Computed values

hafnium scandium nitride Hf$_2$ScN (space group No. 194) | PBEsol | volume: 17.2 Å^3/atom
barium praseodymium aluminum oxide BaPrAlO$_4$ (space group No. 63) | MACE-MPA-0 (machine-learned potential) | volume: 13.7 Å^3/atom
copper sulfide Cu$_4$S (space group No. 114) | PBEsol | volume: 13.0 Å^3/atom
C$_4$H$_5$N$_3$Se (space group No. 2) | rVV10 | volume: 10.9 Å^3/atom
Al$_2$CuIr$_2$MnZr$_2$ (space group No. 115) | r2SCAN | volume: 15.2 Å^3/atom
C$_{14}$H$_6$Br$_2$O$_2$ (space group No. 2), at a pressure of 6 GPa | rVV10 | volume: 9.5 Å^3/atom [experiment: C14H6Br2O2 (P-1) at ambient pressure: volume = 11.91 Å³/atom (100 K, diffraction)]
barium cobalt silicide BaCo$_2$Si (space group No. 59) | MACE-MPA-0 (machine-learned potential) | volume: 20.5 Å^3/atom
CeCoGeH (space group P4/nmm), -0.8% biaxial strain in the (110) plane | r2SCAN | volume: 14.5 Å^3/atom [experiment: unstrained CeCoGeH (P4/nmm): volume = 15.78 Å³/atom (diffraction)]
GaSbSeTe$_2$ (space group No. 160), at a pressure of 4 GPa | rev-vdW-DF2 | volume: 25.7 Å^3/atom
manganese cobalt silicide MnCoSi (space group No. 107) | PBEsol | volume: 10.6 Å^3/atom [experiment: MnCoSi (Pnma): volume = 12.34 Å³/atom (diffraction)]
Ruddlesden-Popper barium orthostannate | PET-OMAD-S (machine-learned potential) | volume: 16.3 Å^3/atom [experiment: volume = 16.17 Å³/atom (diffraction)]
Ta2Mo2CN3 (space group P3m1) | r2SCAN | volume: 10.6 Å^3/atom